NbWSSe3 (No. 156); GFN1-xTB (tight binding); N(E) within ~0.2 eV of EF 0.789 states/eV per atom
MnFe2Al (No. 225); MS-B86bl (remark: not the ground state); magnetic moment per atom 0.5 μ_B/atom [observed: saturation moment per atom = 0.395 μB (magnetization)]
Ba3Lu4O9 (No. 148); MACE-MPA-0 (machine-learned potential); min. optical phonon freq. at Γ (imag. as negative) -79.54 cm-1
Cd3Zn2Se3STe (No. 8); DFT (PBEsol); transverse wave speed cT in a polycrystalline solid 1.876 km s⁻¹; Debye temperature ΘD from the average sound velocity 211.9 K; orientationally averaged effective hole mass (harmonic average) 0.495 m0
MgCd3Se2Te2 (No. 156), at a pressure of 8 GPa; r2SCAN meta-GGA (remark: without LO-TO splitting); highest phonon wavenumber at q = 0 (without LO–TO splitting) 328 cm-1
MgGeTe2 (R-3m); optB88-vdW; average volume per atom 28 Å³/atom
CaScCu2Pb2 (No. 164); DFT (PBEsol); average volume per atom 21 Å³/atom
ScRhAu2 (No. 139); PET-OMat-S (machine-learned potential); c44 78.22 GPa; νH 0.322; longitudinal sound velocity vl (polycrystalline) 4.192 km s⁻¹; transverse wave speed cT in a polycrystalline solid 2.150 km s⁻¹; Debye temperature ΘD from the average sound velocity 278.8 K
Sr3Ga3Ge2SbO14 (No. 150); SevenNet-l3i5 (machine-learned potential) (remark: without LO-TO splitting); highest phonon wavenumber at q = 0 (without LO–TO splitting) 770 cm-1
ordered Mg0.5Zn0.5Se (No. 166); DFT-LDA (remark: without LO-TO splitting); highest phonon wavenumber at q = 0 (without LO–TO splitting) 281 cm-1
TaNbPt2Pd8 (No. 12), uniaxial strain ∥ [100]: +4.5%; vdW-DF-cx; N(E) within ~0.4 eV of EF 0.628 states/eV per atom
Pd5Sn (No. 12), biaxially strained by -1.5% in the (010) plane; HSE06 hybrid DFT; N(E) within ~0.2 eV of EF 0.361 states/eV per atom; strain energy 3.569 meV atom⁻¹; average of the two in-plane principal stresses (tension taken as positive) -2.765 GPa
Y2S2Se (Immm); DFT-LDA; average volume per atom 26 Å³/atom
ScNbO4 (No. 36), (001) plane strained biaxially by +2.4%, remaining dimensions unchanged; HSE06 hybrid DFT (remark: doubtful: two programs disagree under PBEsol); shortest O nearest-neighbour distance 1.780 Å
AgCu6Si (No. 187); HSE06 hybrid DFT; theoretical electronic band gap 0.0 eV
IrWO4 (I41md); DFT (PBEsol); magnetic moment per atom 0.2 μ_B/atom
AuCu3 (No. 25); SCAN+rVV10 (remark: doubtful: it includes the strain energy of another functional's geometry); heat of formation 0.0 eV/atom [observed: AuCu3 (phase not stated): formation enthalpy = -27.5 kJ/mol (298 K)]
TaMo2Mn (No. 71); DFT-LDA; heat of formation 0.0 eV/atom
VMo2 (No. 139); PET-OMAD-S (machine-learned potential); c44 58.34 GPa; νH 0.348; longitudinal sound velocity vl (polycrystalline) 6.017 km s⁻¹; transverse wave speed cT in a polycrystalline solid 2.904 km s⁻¹; Debye temperature ΘD from the average sound velocity 398.8 K
NaAlSi (No. 194); r2SCAN+D3(BJ); heat of formation 0.0 eV/atom
Ag2ZnSiO4 (No. 121); r2SCAN meta-GGA; min. optical phonon freq. at Γ (imag. as negative) 23.64 cm-1
CaIrRuGe2 (No. 119); vdW-DF3-opt1; N(E) within ~0.2 eV of EF 0.493 states/eV per atom
CdNi2AuN (No. 123); PET-OMat-S (machine-learned potential); c44 9.82 GPa; νH 0.403
NaCuHgSnSe4 (I-4), +2.4% biaxial strain in the (110) plane; r2SCAN meta-GGA; strain energy 7.537 meV atom⁻¹; average of the two in-plane principal stresses (tension taken as positive) 1.813 GPa
Rb2ZrClI3Br2 (No. 8); PET-OMat-S (machine-learned potential); heat of formation -1.6 eV/atom
RhPtZnCd (No. 47); r2SCAN meta-GGA (remark: doubtful); Fermi-surface average of vF 6.844 10⁵ m/s
B5N4P (No. 44); r2SCAN meta-GGA; min. optical phonon freq. at Γ (imag. as negative) 318.0 cm-1
MgZn2S2Te (No. 156); TASK; orientationally averaged effective hole mass (harmonic average) 0.348 m0
Sc2ZrTe4 (No. 65); r2SCAN meta-GGA; theoretical electronic band gap 0.0 eV
KTlInTaSe4 (No. 23); r2SCAN meta-GGA; electron effective mass m* 1.07 m0
IrPdO4 (No. 65), biaxially strained by +0.75% in the (001) plane; M06-SX; largest atomic spin magnetic moment 0.754 Bohr magnetons
GaAs (No. 36); DFT (PBEsol); bulk elastic modulus 69 GPa [observed: GaAs (F-43m): bulk modulus = 75.3 GPa (293 K)]